Simulation summary

Within PET-OMAD-S (machine-learned potential), NbWRe2P4 (Pmm2, no. 25) ((1,1) superlattice) is found to have an energy of formation of -0.52 eV per atom.
Within SevenNet-l3i5 (machine-learned potential), KNaTaNbO6 (R3, no. 146) ((1,1) superlattice) is found to have a volume of 13.1 Å³ per atom.
Experiment gives BeCl2 (Ibam) a density of 1.899 g/cm³ (α' (metastable, orthorhombic body-centred, SiS2 type)) and a = 5.285, b = 9.807, c = 5.227 Å (diffraction, on the paper's own axes). SiS2-type BeCl2 was studied in PBE+D3(BJ), where its density equals 2.002 g/cm³, its mean distance to the nearest neighbour equals 2.026 Å, its lattice constant a equals 5.202 Å, its lattice constant b equals 9.826 Å, its lattice constant c equals 5.188 Å and its mean distance from Cl to its 2 nearest neighbours equals 2.026 Å.
As measured, WS2 (R3m) has an optical gap of 2.07 eV (3R). Within HSE06@PBE, 3R-WS2 (R3m) is found to have a theoretical band gap of 1.35 eV.
HCdOBr (P63mc) was studied in DFT-PBEsol, where its hole mass (harmonic mean over directions) equals 1.052 m_e.
A two-dimensional (2D) nanosheet of SnBiSbTe4 (two monolayers stacked with a 180° twist, tellurium above bismuth) was studied in DFT (LDA) (remark: doubtful), where its ionization potential equals 5.06 eV.
Within rSCAN, BTaO4 (I41/amd) (remark: doubtful: it includes the strain energy of another functional's geometry) is found to have an energy of formation of -2.98 eV per atom.
Within WC, HfNbCN (R3m, no. 160) ((2,2) superlattice) is found to have a density of states within about 0.4 eV of the Fermi level of 0.322 states/eV per atom.